Computed values

Formula  Space group  Case  lab value  Theory  Result
BaCdO₈W₂  I-4m2  -  -  HSE06  mass density 6.057 g/cm3; avg. NN distance rNN 1.896 Å; cell parameter a 7.657 Å; cell parameter along the c axis 6.970 Å; ⟨d⟩ from the Cd site to its 8 NNs 2.613 Å
ordered ZnS₀.₂₅Se₀.₂₅Te₀.₅  Pmm2  -  -  r²SCAN  mass density 6.318 g/cm3; avg. NN distance rNN 2.613 Å; cell parameter a 3.818 Å; b 5.461 Å; cell parameter along the c axis 7.913 Å; ⟨d⟩ from the Zn site to its 6 NNs 2.752 Å
SiSn₃Sr  Fmm2  -  -  PBEsol  mass density 5.689 g/cm3; avg. NN distance rNN 2.842 Å; cell parameter a 7.212 Å; b 7.744 Å; cell parameter along the c axis 9.865 Å; ⟨d⟩ from the Si site to its 5 NNs 2.753 Å
CaPt3B2  P6/mmm  -  -  r²SCAN  mass density 12.81 g/cm3; avg. NN distance rNN 2.414 Å; cell parameter a 5.429 Å; cell parameter along the c axis 3.286 Å; ⟨d⟩ from the Pt site to its 4 NNs 2.270 Å
CdCl₃FK₂  Immm  -  -  r²SCAN  mass density 2.885 g/cm3; avg. NN distance rNN 2.635 Å; cell parameter a 4.381 Å; b 5.153 Å; cell parameter along the c axis 16.11 Å; mean separation ⟨d⟩ between potassium and its 9 closest neighbors 3.332 Å
Br₂CsIn  R-3m  -  -  r²SCAN  mass density 3.991 g/cm3; avg. NN distance rNN 3.432 Å; cell parameter a 4.955 Å; cell parameter along the c axis 23.93 Å; ⟨d⟩ from the In site to its 6 NNs 3.373 Å
CuW₄  I4/mmm  -  -  r²SCAN  mass density 17.53 g/cm3; avg. NN distance rNN 2.677 Å; cell parameter a 3.215 Å; cell parameter along the c axis 14.65 Å; ⟨d⟩ from the Cu site to its 14 NNs 2.848 Å
A15 SnZr₃  Pm-3n  -  a = 5.63 Å (diffraction)  r²SCAN  mass density 7.281 g/cm3; avg. NN distance rNN 2.901 Å; cell parameter a 5.635 Å; mean separation ⟨d⟩ between tin and its 12 closest neighbors 3.150 Å
AlIn₂Sc  P4/mmm  -  -  r²SCAN  mass density 6.050 g/cm3; avg. NN distance rNN 3.076 Å; cell parameter a 4.351 Å; cell parameter along the c axis 4.373 Å; ⟨d⟩ from the Sc site to its 12 NNs 3.082 Å
AgBC₄P₄  P-43m  -  -  r²SCAN  mass density 1.763 g/cm3; avg. NN distance rNN 1.644 Å; cell parameter a 6.492 Å; nearest-neighbor distance averaged over P atoms 1.545 Å
ordered P₂Se₀.₂₅S₀.₇₅  Cm  -  -  r²SCAN+D3(BJ)  mass density 2.936 g/cm3; avg. NN distance rNN 2.202 Å; cell parameter a 10.52 Å; b 6.562 Å; cell parameter along the c axis 7.547 Å; angle between the a and c axes of the conventional cell 113.4 deg
NO₂SbSr  Ima2  -  -  HSE06  mass density 6.532 g/cm3; avg. NN distance rNN 2.133 Å; cell parameter a 8.203 Å; b 5.628 Å; cell parameter along the c axis 5.625 Å; ⟨d⟩ from the Sb site to its 6 NNs 2.036 Å
ordered SrMgAgSi₁.₅Ge₀.₅  C2  -  -  r²SCAN  mass density 4.649 g/cm3; avg. NN distance rNN 2.689 Å; cell parameter a 6.202 Å; b 11.08 Å; cell parameter along the c axis 6.200 Å; angle between the a and c axes of the conventional cell 90.33 deg
Na₂SnTe₄Zr  P2/m  -  -  r²SCAN  mass density 5.171 g/cm3; avg. NN distance rNN 3.034 Å; cell parameter a 7.706 Å; b 4.316 Å; cell parameter along the c axis 7.776 Å; angle between the a and c axes of the conventional cell 108.0 deg
Ta₃Te₄  P6₃/m  -  -  r²SCAN  mass density 9.556 g/cm3; avg. NN distance rNN 2.809 Å; cell parameter a 10.78 Å; cell parameter along the c axis 3.636 Å; ⟨d⟩ from the Ta site to its 8 NNs 2.879 Å
Ti2HfSn  Cmcm  -  -  r²SCAN  mass density 8.566 g/cm3; avg. NN distance rNN 2.829 Å; cell parameter a 6.422 Å; b 9.827 Å; cell parameter along the c axis 4.828 Å; ⟨d⟩ from the Hf site to its 14 NNs 3.115 Å
BiLi₃S₄  I-42m  -  -  r²SCAN  mass density 3.311 g/cm3; avg. NN distance rNN 2.429 Å; cell parameter a 5.694 Å; cell parameter along the c axis 11.08 Å; mean separation ⟨d⟩ between lithium and its 4 closest neighbors 2.437 Å
NiRh3Al8  Pm-3m  -  -  r²SCAN  mass density 5.005 g/cm3; avg. NN distance rNN 2.475 Å; cell parameter a 5.784 Å; ⟨d⟩ from the Rh site to its 8 NNs 2.520 Å
ordered Zr₀.₅Ti₀.₅S₂  Imma  -  -  r²SCAN  mass density 3.391 g/cm3; avg. NN distance rNN 2.464 Å; cell parameter a 7.004 Å; b 7.371 Å; cell parameter along the c axis 10.14 Å; mean separation ⟨d⟩ between titanium and its 6 closest neighbors 2.446 Å
AgF₆KSi  P312  -  -  r²SCAN  mass density 3.365 g/cm3; avg. NN distance rNN 1.890 Å; cell parameter a 5.735 Å; cell parameter along the c axis 5.007 Å; ⟨d⟩ from the K site to its 6 NNs 2.690 Å
LiPtScSi  F-43m  (001)-plane biaxial strain: -2%  -  r²SCAN  mass density 7.875 g/cm3; avg. NN distance rNN 2.662 Å; smallest first-neighbour distance of silicon 2.662 Å; maximum distance from Si to its first-shell neighbors 2.662 Å; lattice strain Δd/d0 of the (001) planes 2.353 %
InGa3PSb3  Pmm2  -  -  HSE06  mass density 5.337 g/cm3; avg. NN distance rNN 2.539 Å; cell parameter a 4.303 Å; b 8.564 Å; cell parameter along the c axis 6.080 Å; mean separation ⟨d⟩ between antimony and its 4 closest neighbors 2.678 Å
ordered Mg₀.₅Cd₀.₂₅Zn₀.₂₅Se  R3m  -  -  r²SCAN  mass density 5.439 g/cm3; avg. NN distance rNN 2.725 Å; cell parameter a 3.880 Å; cell parameter along the c axis 38.11 Å; ⟨d⟩ from the Se site to its 6 NNs 2.746 Å
HgMg4S5  I-4m2  -  -  r²SCAN  mass density 3.262 g/cm3; avg. NN distance rNN 2.462 Å; cell parameter a 4.052 Å; cell parameter along the c axis 28.40 Å; ⟨d⟩ from the Mg site to its 4 NNs 2.454 Å
Mg₂NY  R-3m  -  -  r²SCAN  mass density 3.288 g/cm3; avg. NN distance rNN 2.435 Å; cell parameter a 3.277 Å; cell parameter along the c axis 24.68 Å; ⟨d⟩ from the Y site to its 12 NNs 3.447 Å
Sb₂ScZr₃  P-4m2  -  -  r²SCAN  mass density 6.909 g/cm3; avg. NN distance rNN 2.931 Å; mean separation ⟨d⟩ between scandium and its 5 closest neighbors 2.907 Å; mean separation ⟨d⟩ between zirconium and its 5 closest neighbors 2.960 Å
zinc blende SZn  -  (110)-plane biaxial strain: -0.8%  unstrained SZn (sphalerite, F-43m): density 4.09 g/cm³  r²SCAN  mass density 4.177 g/cm3; avg. NN distance rNN 2.323 Å; smallest first-neighbour distance of sulfur 2.323 Å; maximum distance from S to its first-shell neighbors 2.329 Å; lattice strain Δd/d0 of the (110) planes 0.603 %
Sc2AlHg  Fm-3m  -  -  r²SCAN  mass density 6.400 g/cm3; avg. NN distance rNN 2.991 Å; cell parameter a 6.907 Å; ⟨d⟩ from the Hg site to its 8 NNs 2.991 Å
Co₂NbSi₂  I4/mmm  -  -  r²SCAN  mass density 7.053 g/cm3; avg. NN distance rNN 2.320 Å; cell parameter a 3.599 Å; cell parameter along the c axis 9.703 Å; ⟨d⟩ from the Nb site to its 16 NNs 2.908 Å
HfMoN₃V  Imm2  -  -  PBEsol  mass density 10.11 g/cm3; avg. NN distance rNN 2.094 Å; cell parameter a 3.016 Å; b 4.297 Å; cell parameter along the c axis 9.314 Å; ⟨d⟩ from the Mo site to its 6 NNs 2.190 Å
AuIn₃  Pmm2  -  -  PBEsol  mass density 9.997 g/cm3; avg. NN distance rNN 3.126 Å; cell parameter a 4.323 Å; b 4.516 Å; cell parameter along the c axis 4.606 Å; ⟨d⟩ from the In site to its 12 NNs 3.170 Å
CaCd2As2  I4/mmm  -  CaCd2As2 (CaAl2Si2 type, P-3m1): density 5.74 g/cm³ (X-ray density, X-ray diffraction)  r²SCAN  mass density 5.731 g/cm3; avg. NN distance rNN 2.904 Å; cell parameter a 4.188 Å; cell parameter along the c axis 13.70 Å; ⟨d⟩ from the Cd site to its 8 NNs 2.876 Å